DFT results

r²SCAN+D3(BJ) gives AlInCl₆ [#15] a theoretical band gap of 4.30 eV. PBEsol+DMFT predicts that TiAg₆Al₅ [#65] (+1% isotropic strain within the (001) plane) has a largest lasting moment of a d shell in the paramagnet of 0.533 μB, a largest instantaneous moment of a d shell of 1.753 μB and a mass enhancement of the quasiparticles of 1.258. r²SCAN+rVV10 gives gray As [#166] (+1.5% [112̄0] uniaxial strain) an energy relative to the unstrained cell of 1.277 meV/atom and a uniaxial stress, positive in tension of 1.323 GPa. PBEsol gives La₄Bi₃Te [#13] (-0.5% isotropic strain within the (100) plane) a volume of 34.5 Å³/atom. HSE06 predicts that Zr₃AlS [#63] has a theoretical band gap of 0.00 eV. PET-OMat-S (machine-learned potential) predicts that MgAuZn2Ge [I4mm] has a lowest optical phonon at the zone centre (negative if imaginary) of 66.65 cm⁻¹. r²SCAN gives Y4In2O [P21/m] (-2% biaxial strain in the (001) plane) a longest distance from Y to its first shell of neighbours of 2.211 Å and a strain normal to the (001) plane of 1.559 %. TASK gives Ti4Mn3Pd [P4/mmm] (remark: doubtful) a density of states within about 0.2 eV of the Fermi level of 0.793 states/eV per atom, a spin polarisation near the Fermi level of -43.14 % and a largest spin moment on one atom of 3.521 μB. r²SCAN predicts that PtCuO2 [P2/m] (on the lattice of PtAgO2) has a mean distance to the nearest neighbour of 2.044 Å and a mean distance from the Cu site to its 2 nearest neighbours of 2.053 Å. evGW@r²SCAN predicts that Ba2LaRuO6 [R-3] has a theoretical band gap of 2.48 eV. r²SCAN predicts that Ta₂InSe₂S₂ [#44] has a volume of 23.1 Å³/atom. SevenNet-l3i5 (machine-learned potential) gives CsNdO₂ [#166] (remark: without LO-TO splitting) a highest zone-center phonon of 416 cm-1. HSE06+D3(BJ) predicts that C₆N₆O₃ [#14] (pressurized to 4 GPa) has a lowest optical phonon at the zone centre (negative if imaginary) of 32.75 cm⁻¹. r²SCAN+D3(BJ) predicts that C28H18N2O2 [P21/c] has a volume of 9.2 Å³/atom. In the lab, it shows a volume of 9.75 Å³/atom (296 K, diffraction). PBEsol gives FeCu8 [I4/mmm] a density of states within about 0.2 eV of the Fermi level of 0.663 states/eV per atom, a spin polarisation near the Fermi level of -56.92 % and a largest spin moment on one atom of 2.610 μB. PBEsol+DMFT gives Fe₃CoPdMn [#156] a largest lasting moment of a d shell in the paramagnet of 3.267 μB and a largest instantaneous moment of a d shell of 3.497 μB. r²SCAN predicts that Ti₂TaC [#194] (pressurized to 15 GPa) has a change in volume of -7.175 %. r²SCAN predicts that Cu₂CrSiSe₄ [#31] ((100) plane strained biaxially by +3.6%, remaining dimensions unchanged) has a mean distance to the nearest neighbour of 2.390 Å, a shortest distance from Si to its first shell of neighbours of 2.321 Å and a longest distance from Si to its first shell of neighbours of 2.357 Å. r²SCAN+D3(BJ) gives La₂CF₂ [#166] a density of 5.918 g/cm³, a mean distance to the nearest neighbour of 2.535 Å, a lattice constant a of 3.859 Å, a lattice constant c of 21.39 Å and a mean distance from the La site to its 6 nearest neighbours of 2.590 Å. PET-OMat-S (machine-learned potential) gives Pd₉HfPb₂ [#164] a lowest optical phonon at the zone centre (negative if imaginary) of 59.84 cm⁻¹. optB88-vdW predicts that Hf₃VO₈ [#115] has a magnetic moment of 0.08 μB/atom. PBEsol predicts that NaAu₂As [#63] has a formation energy of -0.18 eV/atom. r²SCAN+SOC predicts that Ba₃SiS₄O [#160] (pressurized to 1 GPa) has a theoretical band gap of 3.27 eV. r²SCAN gives ReIr3 [P63/mmc] a volume of 14.3 Å³/atom. r²SCAN gives VRe₇ [#123] (constrained to the VW₇ lattice) an elastic constant C33 of 380.2 GPa, an elastic constant C44 of 149.7 GPa, a Poisson's ratio (Hill average) of 0.305, a longitudinal speed of sound in a polycrystal of 4.865 km/s, a transverse speed of sound in a polycrystal of 2.575 km/s and an elastic Debye temperature of 343.2 K. r²SCAN predicts that IrN2 [P21/c] (-2.25% biaxial strain in the (100) plane) has a volume of 8.9 Å³/atom. LDA gives alpha-PbO [P4/nmm] (+2% uniaxial strain along [100], other dimensions held) an electron effective mass of 0.30 m_e. PBEsol+DMFT predicts that HfTi5Ga2O2 [Amm2] has a largest lasting moment of a d shell in the paramagnet of 0.190 μB, a largest instantaneous moment of a d shell of 1.616 μB and a mass enhancement of the quasiparticles of 1.223. rVV10 predicts that C₅H₄I₂OS₂ [#15] has a hole mass (harmonic mean over directions) of 0.773 m_e, a shear modulus (Hill average) of 7.79 GPa, a Young's modulus (Hill average) of 19.95 GPa and a Poisson's ratio (Hill average) of 0.280. r²SCAN predicts that ZrSi₂ [#181] (constrained to the TaSi₂ lattice) has a density of states within about 0.2 eV of the Fermi level of 0.393 states/eV per atom, a shear modulus (Hill average) of 131.6 GPa, a Young's modulus (Hill average) of 331.9 GPa, an elastic constant C11 of 415.6 GPa, an elastic constant C12 of 134.1 GPa and an elastic constant C13 of 105.8 GPa. In the lab, unstrained ZrSi2 (orthorhombic, Cmcm) shows a Young's modulus of 234.8 GPa. PBEsol gives Dy₂S₂Te [#139] a density of states within about 0.2 eV of the Fermi level of 3.024 states/eV per atom, a spin polarisation near the Fermi level of -86.67 % and a largest spin moment on one atom of 4.692 μB. HSE06 gives TiZrVTe6 [Cm] (+0.8% biaxial strain in the (001) plane) a magnetic moment of 0.20 μB/atom.